Crystal  Symmetry  Case  Theory  Remark  Result  experimental value
double perovskite Cs2NaScBr6  -  -  r2SCAN+rVV10  -  net magnetization 0.00 μB per atom  -
Cs3V7O16  P-1  -  r2SCAN+U  the magnetic order is undecided  net magnetization 0.23 μB per atom  -
BaTcO3  Pm-3m  double counting: following, kelvin: 600  PBEsol+DMFT at 600 K with no U on the anions  -  percentage of magnetic-ion-derived states at the poorer edge of the DMFT gap Eg, reported as 0 if Eg is zero or set by a wide band 0.0 %  -
Ca2MgOsO6  P21/c  -  DFT-r2SCAN  -  net magnetization 0.20 μB per atom  -
Y2BiO3Br3  C2/m  -  DFT-r2SCAN  -  calculated band gap Eg 3.58 eV  -
Cs2AuCl4  Cmmm  -  HSEsol  -  mean atomic volume 33.9 Å3/atom  -
SrSiN2  P21/c  -  DFT-r2SCAN  -  mass density 4.33 g/cm³; decomposition energy (negative if stable) -90 meV per atom; energy of cohesion 5.40 eV atom⁻¹  -
Ba3TaSe5  P63/mcm  -  DFT-r2SCAN  -  maximum atomic magnetic moment μ_max 0.71 μB; saturation magnetization 0.04 T; Fermi-level spin polarization magnitude 18 %; E(lowest non-FM order) − E(FM) 8 meV per magnetic atom  -
NaBaAlF6  F-43m  -  DFT-r2SCAN  -  mean atomic volume 14.5 Å3/atom  NaBaAlF6 (Pna21): volume = 13.93 Å³/atom (diffraction)
NaInTe2  I4/mcm  element: Na  PBEsol, harmonic  -  DFT-PBEsol per-axis ⟨u²⟩^(1/2) of Na at T = 298 K 0.243 angstrom  -
CrSn2TaO6  R3  -  r2SCAN+rVV10  -  shear modulus μ 29 GPa; elastic modulus 71 GPa  -
MnF2·H2O  Amm2  -  r2SCAN+U  -  mass density 3.01 g/cm³; decomposition energy (negative if stable) 7 meV per atom  -
tavorite lithium iron hydroxyphosphate  -  -  DFT-r2SCAN  -  mass density 3.32 g/cm³; decomposition energy (negative if stable) -11 meV per atom; energy of cohesion 4.97 eV atom⁻¹  density = 3.29 g/cm³ (tavorite, natural mineral, minor Mn)
PtPoO4  C2/c  -  r2SCAN+rVV10  -  calculated band gap Eg 0.40 eV  -
NaTlIn2Se4  P-6m2  -  r2SCAN+rVV10  -  mean atomic volume 25.3 Å3/atom  -
TlSbP2S6  P21  -  HSEsol  -  net magnetization 0.00 μB per atom  -
CrHfF6  I4/mmm  -  DFT-r2SCAN  -  formation energy from the elements -3.53 eV atom⁻¹  -
gadolinium fluoride (GdF3)  Pnma  -  DFT-r2SCAN  -  formation energy from the elements -4.41 eV atom⁻¹  formation enthalpy = -1699 kJ/mol (orthorhombic, 298 K)
RbLiZn3S4  R3m  -  HSEsol  -  net magnetization 0.00 μB per atom  -
LiLuSi  P-62m  -  DFT-r2SCAN  -  shear modulus μ 57 GPa; elastic modulus 134 GPa  -
SbPO2Cl6  C2/m  -  DFT-HSE06  -  calculated band gap Eg 3.73 eV  -
Li3ScO3  P63/mcm  -  DFT-r2SCAN  -  net magnetization 0.00 μB per atom  -
Sr2HgSn  Fm-3m  -  mBJ  -  calculated difference between the lowest direct gap and the fundamental band gap in mBJ 0.10 eV  -
Li2AuSb  F-43m  -  DFT-r2SCAN  -  mass density 7.85 g/cm³; energy of cohesion 2.86 eV atom⁻¹; electronic density of states at the Fermi level N(EF) 0.05 per eV per atom  -
KPbLuF6  Amm2  -  DFT-PBE  -  calculated band gap Eg 4.75 eV  -
K4VP2I2  P42/m  -  the learned potential PET-OMATPES, at its own relaxed structure and not DFT's  -  MLIP-relaxed volume 42.69 Å3/atom; formation energy from geometry optimization with a machine learning interatomic potential alone -1.099 eV atom⁻¹; E_hull (ML potential only, no DFT relaxation) 54 meV per atom  -
KCrCl3  C2/c  -  r2SCAN+U  -  maximum atomic magnetic moment μ_max 3.48 μB; saturation magnetization 0.38 T; E(lowest non-FM order) − E(FM) 6.3 meV per magnetic atom  -
CuNb2S4  Pnnm  -  r2SCAN+rVV10  -  formation energy from the elements -1.11 eV atom⁻¹  -
Sn2Mo3O8  R3m  -  DFT-HSE06  -  calculated band gap Eg 2.03 eV  -
trinickel silicide (Ni3Si)  Fm-3m  -  DFT-r2SCAN  -  mass density 8.09 g/cm³; energy of cohesion 5.01 eV atom⁻¹; electronic density of states at the Fermi level N(EF) 0.631 per eV per atom  Ni3Si (cubic, Pm-3m): density = 7.9 g/cm³
radium telluride (RaTe)  Fm-3m  without spin polarization  DFT-r2SCAN  -  mean atomic volume 47.9 Å3/atom  -
MnInCl3  R-3  -  r2SCAN+rVV10  -  maximum atomic magnetic moment μ_max 4.43 μB; saturation magnetization 0.00 T; E(lowest non-FM order) − E(FM) -1 meV per magnetic atom  -